Simulation summary

Compound	Space group	System	Theory	Remark	Result	observed
YbMn₂Ge₂	I4/mmm	biaxially strained by -1.6% in the (001) plane	DFT (r2SCAN)	not the ground state	unit-cell edge length a 4.085 Å; c 10.97 Å; ρ_calc 7.766 g/cc; nearest-neighbor distance averaged over all atoms 2.647 Å; minimum first-shell distance around Yb 3.151 Å; maximum first-shell bond length around ytterbium 3.420 Å	unstrained YbMn2Ge2 (CeAl2Ga2 type, I4/mmm): a = 4.067, c = 10.871 Å
AuNi₂IO₆	R3	with the lattice vectors of AgNi₂IO₆	DFT (PBEsol)	doubtful: the cells may be in different spin or electronic states, so their differences needn't come from the stated change	max. atomic spin moment m_s 1.346 μB	-
Al₃Se₂	R-3m	-	DFT-LDA	-	density of states N(E) averaged over approximately E_F ± 0.2 eV 0.322 states/eV per atom	-
Nb₅MoRu₄	P4/mmm	-	SevenNet-l3i5 (machine-learned potential)	-	bulk elastic modulus 232 GPa	-
zinc aluminate spinel	-	shear strain of +3% between the [001] and [110] directions	hybrid DFT (HSE06)	-	nearest-neighbor distance averaged over all atoms 1.914 Å; minimum first-shell distance around Zn 1.943 Å; maximum first-shell bond length around zinc 1.965 Å	-
Co3Ga2Ge	Cmmm	spins alternating (100) planes	DFT (PBEsol)	-	volume 11.6 Å^3/atom	-
AuCu₄	I4/mmm	-	PET-MAD-S 1.6 (machine-learned potential)	-	bulk elastic modulus 135 GPa	-
SnTe₃	P4/nmm	-	DFT (r2SCAN)	doubtful	density of states N(E) averaged over approximately E_F ± 0.2 eV 0.433 states/eV per atom	-
Sr4ZnCdSi4O2S12	P-4	-	BLYP	-	calculated E_g 3.20 eV	-
rhombohedral BiAlO₃	R3c	biaxially strained by +2% in the (10-10) plane	hybrid DFT (HSE06)	-	c 13.62 Å; ρ_calc 8.256 g/cc; nearest-neighbor distance averaged over all atoms 1.937 Å; minimum first-shell distance around Bi 2.223 Å; maximum first-shell bond length around bismuth 2.683 Å; strain component in the direction normal to (10-10) -1.024 %	unstrained BiAlO3 (perovskite, R3c): density = 8.201 g/cm³ (from unit-cell volume); unstrained BiAlO3 (trigonal, R3c): a = 5.375, c = 13.393 Å
Sc₃Fe₂Au	P4/mmm	-	PET-OMat-S (machine-learned potential)	-	volume 16.6 Å^3/atom	-
LaGa₂	P6/mmm	uniaxial strain ∥ [1-100]: +1%	DFT (r2SCAN)	-	volume 24.1 Å^3/atom	unstrained LaGa2 (P6/mmm): volume = 23.79 Å³/atom (diffraction)
chromium diarsenide	P6₃/mmc	-	DFT (r2SCAN)	-	volume 17.2 Å^3/atom	-
NdIrP	I4₁md	-	DFT (PBEsol)	-	density of states N(E) averaged over approximately E_F ± 0.2 eV 2.054 states/eV per atom; spin polarization near E_F 72.81 %; max. atomic spin moment m_s 2.942 μB	-
NbAuGa	P-6m2	-	AM05	-	volume 16.4 Å^3/atom	-
hexagonal lanthanum oxysulphide	-	(0001) plane strained biaxially by +4.5%, remaining dimensions unchanged	DFT (r2SCAN)	without LO-TO splitting	maximum zone-center phonon frequency (no LO-TO splitting) 416 cm^-1	-
CsYbF₃	Pm-3m	-	hybrid DFT (HSE06)	-	threshold energy for strong absorption (10 per micrometer) 10.31 eV; R(589 nm) 4.317 %; RI at 589 nm 1.524; imaginary part of the refractive index at 589 nm 0.000; RI at 193 nm 1.610; imaginary part of the refractive index at 193 nm 0.000	-
SrCo₂SiGe	I4mm	-	hybrid DFT (HSE06)	doubtful: a missing or small moment may come from starting with too little spin, or none	ΔE_f -0.26 eV atom⁻¹	-
antifluorite dimagnesium germanide	-	-	DFT (r2SCAN)	-	ν_VRH 0.158; speed of sound (longitudinal, polycrystalline) 6.273 km s⁻¹; isotropic aggregate V_S 3.998 km s⁻¹; Debye temperature from elastic constants 471.3 K	Debye temperature = 488 K
LaMnPtGe₂	I-4m2	(001) plane strained biaxially by -3%, remaining dimensions unchanged	DFT (PBEsol)	-	net magnetization 0.00 Bohr magnetons per atom	-
NiRu3Co2	Amm2	-	DFT (PBEsol)	-	ΔE_f 0.11 eV atom⁻¹	-
MgPtSn	F-43m	-	hybrid DFT (HSE06)	-	volume 20.8 Å^3/atom	-
Ga₄Al₂PSb₅	R3	biaxially strained by -4.5% in the (10-10) plane	hybrid DFT (HSE06)	-	calculated lowest direct bandgap 0.397 eV; strain energy per atom 45.72 meV atom⁻¹; mean in-plane stress σ_∥ (positive = tensile) -5.819 GPa	-
BaAg2GeSSe3	P1	-	SevenNet-l3i5+D3(BJ) (machine-learned potential)	-	bulk elastic modulus 38 GPa	-
ordered Cd₀.₄Hg₀.₆Te	I-4m2	-	optB88-vdW	doubtful: it includes the strain energy of another functional's geometry	ΔE_f -0.18 eV atom⁻¹	-
Sb2AsS2	C2/m	+4.5% biaxial strain in the (100) plane	rVV10	-	volume 27.2 Å^3/atom	unstrained Sb2AsS2 (C2/m): volume = 24.04 Å³/atom (diffraction)
Y₃Mn₂In₃	P-62m	-	HISS	-	net magnetization 1.13 Bohr magnetons per atom	-
TiNi₄Al₅	P4/mmm	biaxially strained by +1% in the (001) plane	DFT (PBEsol)	-	density of states N(E) averaged over approximately E_F ± 0.2 eV 0.499 states/eV per atom; strain energy per atom 1.527 meV atom⁻¹; mean in-plane stress σ_∥ (positive = tensile) 2.118 GPa	-
B₅PAs₂Sb₂	I-4m2	-	hybrid DFT (HSE06)	doubtful: it includes the strain energy of another functional's geometry	ΔE_f 0.07 eV atom⁻¹	-
NaAu₃MnTe₄	P-43m	with the lattice vectors of NaAu₃TiTe₄	DFT (r2SCAN)	-	spin polarization near E_F 15.28 %; max. atomic spin moment m_s 4.019 μB	-
AgNCO	R3m	-	vdW-DF-cx	doubtful: it relaxed to a cell whose proportions differ from the given one's by over 8%	m_h* (harmonic average over directions) 1.206 m0	-
MnPd₃Zn₄	P4/mmm	biaxially strained by -1% in the (001) plane	PBEsol+DMFT	-	maximum long-time d-shell magnetic moment in the paramagnetic phase 2.856 μB; largest unscreened (instantaneous) d-shell local moment 3.118 μB	-